DFT results

When a neutral Co antisite on the Ge site (next to 3 Co, 2 Ge and 6 Pd) in CoPdGe (space group P6̄2m, No. 189) (27 atoms/cell) is calculated with DFT-LDA (remark: not the ground state), the DOS near EF (about ±0.4 eV) is 1.148 states/eV per atom, the DOS spin polarization near EF is -58.51 %, the cell spin magnetic moment is 12.4 μB and the maximum local spin moment is 1.874 μB.
We ran HSE06 hybrid DFT on PdCo₃N (space group Pm3̄m, No. 221) and found that its DOS near EF (about ±0.4 eV) is 0.167 states/eV per atom, its DOS spin polarization near EF is -68.45 % and its maximum local spin moment is 2.009 μB. Experimentally, PdCo3N (Pm-3m) has an ordered moment of 1.2 μB (film, for Co, magnetometry).